Q: What does SCAN give for MgCN$_2$ (Pnma, no. 62)?
A: The theoretical min. direct gap is 4.952 eV.

Q: What does PBEsol give for Rb$_6$H$_4$IBr (C2/m, no. 12)?
A: The theoretical min. direct gap is 3.130 eV.

Q: What does HSE06 give for ordered CuIn$_{0.5}$Ga$_{0.5}$O$_2$ (Pnnm, no. 58)?
A: The theoretical min. direct gap is 2.140 eV.

Task: estimate the LDA result for SnHgNa2SSe3 (Cm).
Answer: theoretical min. direct gap 0.585 eV

Task: estimate the GW (G₀W₀@PBEsol) result for Mg2NF (I41/amd) (+2% biaxial strain in the (110) plane).
Answer: theoretical min. direct gap 3.932 eV

Q: What does HSE06 give for GaAl$_2$B$_2$N$_5$ (R3m, no. 160)?
A: The theoretical min. direct gap is 4.976 eV.

Task: estimate the DD-r2SCANH+SOC result for La$_2$SeF$_2$Cl$_2$ (R$\bar{3}$m, no. 166).
Answer: theoretical min. direct gap 4.533 eV

Task: estimate the r²SCAN result for MgAg$_2$SiTe$_4$ (I$\bar{4}$2m, no. 121) (-3% (100) biaxial strain, out-of-plane dimension fixed).
Answer: theoretical min. direct gap 1.088 eV

Task: estimate the r2SCAN+D3(BJ)-ATM result for K$_2$Li$_2$TiSe$_4$ (C222, no. 21) (+2.25% [100]/[001] shear strain).
Answer: theoretical min. direct gap 2.010 eV

Q: What does LDA give for hexagonal LiO (P6$_3$/mmc, no. 194)?
A: The theoretical min. direct gap is 2.206 eV.
In experiments on it, the optical gap is 3.0 eV (powder, 295 K, UV/Vis diffuse reflectance).

Q: What does HSE06 give for AlB$_3$N$_4$ (P$\bar{4}$3m, no. 215) (at 16 GPa)?
A: The theoretical min. direct gap is 5.073 eV.

Q: What does MGGAC give for Ag$_3$AsO$_4$ (P$\bar{4}$3n, no. 218) ((001) plane strained biaxially by +1%)?
A: The theoretical min. direct gap is 0.262 eV.
Experimentally, Ag3AsO4 (P-43n) has an optical gap of 1.55 eV (from a Tauc plot for direct transitions, at an unstated temperature, by diffuse reflectance, on a powder).

Q: What does PBEsol give for ordered In$_{0.4}$Ga$_{0.2}$Al$_{0.4}$P (R3m, no. 160)?
A: The theoretical min. direct gap is 1.060 eV.

Task: estimate the HSE06 result for ordered Cd$_{0.4}$Hg$_{0.2}$Zn$_{0.4}$S (R3m, no. 160).
Answer: theoretical min. direct gap 1.694 eV and orientationally averaged effective hole mass (harmonic average) 0.478 mₑ

Task: estimate the HSE12s result for NaMg$_2$AlS$_4$ (I$\bar{4}$2m, no. 121).
Answer: theoretical min. direct gap 4.609 eV

Q: What does r2SCAN+D3(BJ) give for Zn$_4$O$_3$S (I$\bar{4}$2m, no. 121)?
A: The theoretical min. direct gap is 1.348 eV.

Q: What does GW (G₀W₀@PBE) give for KNa$_2$Sb (Fm$\bar{3}$m, no. 225) ((001) plane strained biaxially by -0.8%)?
A: The theoretical min. direct gap is 1.627 eV.
As measured, KNa2Sb (cubic, Fm-3m) has a band gap of 1.0 eV (p-type photocathode).

Task: estimate the TPSSh result for LiCdGaTe$_3$ (Cm, no. 8).
Answer: theoretical min. direct gap 1.570 eV

Q: What does r2SCAN+D3(BJ) give for Ti2PtS3Se3 (P3m1) (on the lattice of Sn2PtS3Se3)?
A: The theoretical min. direct gap is 0.304 eV.

Task: estimate the HSE06 result for Mg$_2$ZnC$_3$N$_6$ (C2/m, no. 12) (at 16 GPa).
Answer: theoretical min. direct gap 4.924 eV

Q: What does DD-RSH-CAM give for ordered Mg$_2$In$_{0.5}$Ga$_{0.5}$BiN$_4$ (Pm, no. 6)?
A: The theoretical min. direct gap is 1.690 eV.

Task: estimate the LDA result for GaBF$_4$ (I$\bar{4}$2m, no. 121).
Answer: theoretical min. direct gap 5.048 eV

Task: estimate the PBEsol result for Pb$_2$AlNbO$_6$ (Fm$\bar{3}$m, no. 225) (+1.2% [001]/[110] shear strain).
Answer: theoretical min. direct gap 2.588 eV

Task: estimate the HSE06 result for anatase TiO$_2$ ((100) plane strained biaxially by +2%).
Answer: theoretical min. direct gap 3.931 eV
Measurements on unstrained TiO2 (anatase, I41/amd) find a smallest direct gap of 3.5 eV.

Task: estimate the HSE06 result for α-CdP$_2$ ((001) plane strained biaxially by +2.4%).
Answer: theoretical min. direct gap 2.465 eV, elastic strain energy 8.662 meV atom⁻¹ and average of the two in-plane principal stresses (tension taken as positive) 2.417 GPa
Experimentally, unstrained CdP2 (P43212) has a band gap of 2.06 eV (single crystal, 300 K).

Task: estimate the DD-r2SCANH+SOC result for KLaTi$_2$O$_6$ (C2/m, no. 12).
Answer: theoretical min. direct gap 6.530 eV

Task: estimate the LMBJ result for AgAlTe$_2$ (I$\bar{4}$2d, no. 122) ((110) plane strained biaxially by +0.8%).
Answer: theoretical min. direct gap 1.935 eV
When unstrained AgAlTe2 (I-42d) is measured, the band gap is 2.27 eV (300 K, room-temperature measurement quoted from Tell et al.).

Q: What does WC give for Sc$_2$GaN$_3$ (P2$_1$/m, no. 11) (same cell size and shape as Sc$_2$InN$_3$)?
A: The theoretical min. direct gap is 0.841 eV.

Task: estimate the sX-LDA result for Zn2STe (P3m1).
Answer: theoretical min. direct gap 0.947 eV

Task: estimate the N12-SX result for ordered YOBr$_{0.5}$I$_{0.5}$ (P4mm, no. 99).
Answer: theoretical min. direct gap 4.854 eV

Q: What does HSE06 give for NaAg$_4$Br$_5$ (I4/mmm, no. 139)?
A: The theoretical min. direct gap is 3.594 eV.

Task: estimate the B1WC result for ordered In$_{0.25}$Ga$_{0.75}$P$_{0.75}$As$_{0.25}$ (Amm2, no. 38) (+1% [001] uniaxial strain, lateral dimensions fixed).
Answer: theoretical min. direct gap 1.698 eV